Calculated properties

Task: estimate the PBE+D3 result for a sheet of Al₂SeS (remark: doubtful).
Answer: ionisation energy 6.0 eV

Q: What does GGA-PBE give for the (010) surface of MgScGe2 [Amm2] (4.0 Å film) (remark: doubtful: it includes the strain energy of another functional's geometry)?
A: The specific surface energy is 1.2 J/m2.

Q: What does vdW-DF-C09 give for Hg(Al) in In₂GaAlO₆ [No. 146] (1 out of 4)?
A: The total spin magnetic moment of the cell is 1 Bohr magnetons and the maximum local spin moment is 0.137 Bohr magnetons.

Q: What does GGA-PBEsol give for Pt₂Sn₃ [No. 194]?
A: The heat of formation is -0.5 eV atom⁻¹.

Q: What does GGA-PBE give for a (001) slab of alpha-elemental iron (film thickness 9.8 Å)?
A: The magnetic moment is 2.5 μB per atom.

Q: What does GGA-PBE give for neutral Nᵢ in löllingite-type ruthenium diarsenide (simulation box of 24 atoms) (remark: doubtful: the moment doesn't fit the electron count, so bands are partly filled on this k-mesh)?
A: The total spin magnetic moment of the cell is 0.871 Bohr magnetons and the maximum local spin moment is 0.195 Bohr magnetons.

Q: What does GGA-PBE give for La substituting for Cd in CdZnO2 [P3m1] (1 in 9)?
A: The theoretical largest Eg near the Fermi energy is 0.257 eV and the theoretical E_LUMO − E_HOMO is 0.000 eV.

Q: What does r2SCAN+D3(BJ) give for a sheet of InGaS₂ [No. 160] (layer count 3) (remark: doubtful)?
A: The ionisation energy is 6.6 eV.

Task: estimate the PBE+D3(BJ) result for Zn₂SnGeO₆ [No. 146] (remark: doubtful: it includes the strain energy of another functional's geometry).
Answer: excess enthalpy over a mechanical mixture of R3̄ ZnGeO₃ and R3̄ ZnSnO₃ 10.49 meV atom⁻¹

Q: What does HSE06@PBE give for a sheet of MoSeTe [R3m] (2 layers)?
A: The theoretical band gap is 1.2 eV.

Q: What does GGA-PBEsol give for Ge₂Si₅ [No. 160]?
A: The a is 3.894 angstrom and the c lattice constant is 66.70 angstrom.

Q: What does PBE+D3(BJ) give for a sheet of HfSSe [No. 11] (layer count 2)?
A: The electron affinity is 5.1 eV.

Q: What does HSE06@PBE give for a (101̄0) slab of B4 magnesium selenide (film thickness 7.3 Å)?
A: The theoretical band gap is 3.7 eV.
When bulk MgSe (zinc blende, F-43m) is measured, the band gap is 4.05 eV (300 K).

Q: What does RPBE+D3 give for a (112̄0) slab of wurtzite gallium(III) phosphide [No. 186] (film thickness 5.7 Å)?
A: The theoretical Eg (direct) is 1.560 eV.
In the lab, GaP (P63mc) shows a band gap of 2.19 eV (nanostructure, film, 10 K, photoluminescence excitation).

Q: What does GGA-PBE give for neutral V(W) in NbWSSe₃ [No. 156] (simulation box of 24 atoms)?
A: The near-Fermi-level density of states (DOS, window half-width ≈ 0.4 eV) is 0.683 states/eV per atom.

Q: What does GGA-PBEsol give for a (110) slab of SnSiO₄ [No. 20] (film thickness 15.3 Å)?
A: The ionisation energy is 8.3 eV.

Task: estimate the r²SCAN result for In₄Ga₄As₃P₅ [No. 38].
Answer: volumetric mass density 4.867 g/cm³, average nearest-neighbor distance 2.444 angstrom, a 4.063 angstrom, unit-cell parameter b 16.28 angstrom, c lattice constant 11.53 angstrom and average distance from As to its 4 nearest neighbors 2.512 angstrom

Q: What does GGA-PBE give for neutral V(Si) (site 2 of 2) in kyanite (Al₂SiO₅) [No. 2] (simulation box of 32 atoms)?
A: The mean radial shift ⟨Δr⟩ of the defect's first neighbours (negative if inward) is 0.203 angstrom and the largest displacement of a host atom is 0.345 angstrom.

Q: What does PET-OMAD-S (machine-learned potential) give for Sr₂HfZrN₄ [No. 12] (remark: without LO-TO splitting)?
A: The maximum zone-center phonon frequency (no LO-TO splitting) is 597 1/cm.

Q: What does r2SCAN+rVV10 give for Au(Sn) (3-fold site) in Sn₂SiS₄ [No. 14] (1 out of 8)?
A: The theoretical largest Eg near the Fermi energy is 1.128 eV and the theoretical E_LUMO − E_HOMO is 0.280 eV.
In experiments on undoped Sn2SiS4 (monoclinic, P21/c), the band gap is 2.0 eV.

Task: estimate the GGA-PBE result for Fe substituting for Ga in zinc-blende GaAs [F-43m] (1 in 27) (remark: doubtful).
Answer: substitution energy E_sub 1.7 eV

Q: What does PBEsol+D3(BJ) give for the (11-20) surface of In2NP [P3m1] (5.7 Å film) (remark: doubtful: it includes the strain energy of another functional's geometry)?
A: The specific surface energy is 1.0 J/m2.

Task: estimate the SevenNet-0 (machine-learned potential) result for Sc3TiN4 [Pm-3m].
Answer: incompressibility 207 GPa

Task: estimate the GGA-PBE result for a (110) slab of MoFePt₂ [No. 123] (film thickness 7.7 Å) (remark: doubtful).
Answer: spin polarization near EF -21.15 %